Simulation summary

At the PET-OMat-S (machine-learned potential) level, the Zr-Li-Pd-Ag compound Zr8LiPdAg2 in I4/mmm (remark: without LO-TO splitting) shows a highest phonon wavenumber at q = 0 (without LO–TO splitting) of 380 cm⁻¹.
According to hybrid DFT (HSE06), AgInSn2 in P4/mmm has a DOS near E_F (about ±0.2 eV) of 0.324 states/eV per atom, a mean Fermi speed of 10.46 10⁵ m/s, a polycrystalline shear modulus in the Voigt-Reuss-Hill approximation of 11.04 GPa, a Hill Young's modulus E_H of 30.82 GPa, a C11 of 67.70 GPa and a C12 of 41.90 GPa.
According to DFT (r2SCAN), Tl2Au2Se3S in Amm2 (+2.4% axial strain along [010] at fixed cross-section) (remark: without LO-TO splitting) has a highest phonon wavenumber at q = 0 (without LO–TO splitting) of 306 cm⁻¹.
At the rev-vdW-DF2 level, lanthanum silver oxide (La2Ag2O5) in C2/m (2 GPa) shows a DOS near E_F (about ±0.2 eV) of 0.280 states/eV per atom.
At the DFT (r2SCAN) level, the Co-Mn compound CoMn in Pm-3m shows a calculated density of 8.248 g/cm³, a nearest-neighbor distance averaged over all atoms of 2.460 Å, a lattice constant a of 2.841 Å and an average Co-site bond length (8 nearest neighbors) of 2.460 Å.
Experiment gives unstrained MnGa2Se4 (I-4) an ordered moment of 4.8 μB (for Mn, neutron powder diffraction at 4.2 and 3 K). At the DFT (r2SCAN) level, MnGa2Se4 in I-4 (-3.6% biaxial strain in the (001) plane) shows a largest on-site spin moment of 4.392 μB, a strain energy of 10.39 meV atom⁻¹ and an average in-plane normal stress (+ tensile, − compressive) of -1.947 GPa.
At the DFT (r2SCAN) level, calcium gallium oxide (Ca3Ga2O6) in I4/mmm shows an effective mass of electrons of 0.41 mₑ.
At the rVV10 level, TiSn3S3Se5 in P3m1 (+0.8% uniaxial strain parallel to [1-100]) (remark: without LO-TO splitting) shows a highest phonon wavenumber at q = 0 (without LO–TO splitting) of 303 cm⁻¹.
According to mBEEF, Cu2Tl2STe3 in C2 has a DOS near E_F (about ±0.2 eV) of 0.091 states/eV per atom.
At the optB88-vdW level, SrCaO2 in I41/amd shows a formation energy per atom of -3.3 eV atom⁻¹.
According to DFT-PBEsol, vanadium iron fluoride (VFeF6) in R-3 (-1% (0001) biaxial strain) has a net magnetization of 0.4 μ_B/atom.
According to DFT (LDA), Sc2SiGeSe6 in R3 (-4.5% (0001) biaxial strain) has a lowest Γ-point phonon frequency excluding acoustic modes (imaginary reported as negative) of 87.05 cm⁻¹.
At the DFT-PBEsol level, ordered AlAs0.5Sb0.5 in I-42d shows a transverse sound velocity v_t of the polycrystalline aggregate of 2.885 km/s and a Debye temperature from elastic constants of 323.0 K.
According to AM05, Hf3SiC in Pm-3m has a DOS near E_F (about ±0.2 eV) of 0.703 states/eV per atom.
According to DFT (r2SCAN), ReB2-type RuB2 (+1% uniaxial strain parallel to [0001]) (remark: without LO-TO splitting) has a highest phonon wavenumber at q = 0 (without LO–TO splitting) of 680 cm⁻¹.
At the DFT (r2SCAN) level, MgZn5S2Se4 in Cm (-0.5% uniaxial strain along [001]) (remark: without LO-TO splitting) shows a highest phonon wavenumber at q = 0 (without LO–TO splitting) of 350 cm⁻¹.
According to DFT-PBEsol, KTlPb2Cl6 in R3 has a C13 of 19.19 GPa, a C33 of 21.04 GPa, a C44 of 8.27 GPa, a Poisson's ratio (Hill) of 0.384, a polycrystalline P-wave velocity of 2.587 km/s and a transverse sound velocity v_t of the polycrystalline aggregate of 1.123 km/s.
According to DFT (r2SCAN), yttrium copper tin sulfide (YCuSnS3) in Ama2 has a mean high-frequency relative permittivity of 8.077 and a mean long-wavelength refractive index of 2.842.
At the RS-DDH level, indium aluminum nitride (InAl2N3) in P-3m1 (9 GPa) shows a calculated lowest direct band-gap energy E_dir of 4.582 eV.
At the hybrid DFT (HSE06) level, the Mo-Ru-Al compound Mo2Ru3Al in Cmmm (keeping the Nb2Ru3Al lattice) shows a DOS near E_F (about ±0.2 eV) of 0.634 states/eV per atom.
At the DFT-PBEsol level, TiNH in F-43m shows an atomic volume of 8 Å³ per atom.
At the DFT-PBEsol level, CaSnTe2 in R-3m (remark: doubtful) shows a mean high-frequency relative permittivity of 12.53, an orientation-averaged phonon thermal conductivity at 300 K of 3.148 W/m·K, an in-plane (⊥ c) lattice thermal conductivity at 300 K of 3.062 W/m·K, a κ_L along the c axis at 300 K of 3.321 W/m·K, a direction-averaged lattice contribution to the thermal conductivity at 300 K with every element isotopically pure of 3.210 W/m·K and a mean long-wavelength refractive index of 3.540.
At the hybrid DFT (HSE06) level, Zr2TaCN in C2 shows a formation energy per atom of -1.1 eV atom⁻¹.
At the PBEsol+DMFT level, calcium palladium oxide (CaPdO3) in P6322 shows a maximum dynamically screened moment of a d shell in the paramagnetic state of 0.022 μB and a largest equal-time local magnetic moment of any d shell of 1.107 μB.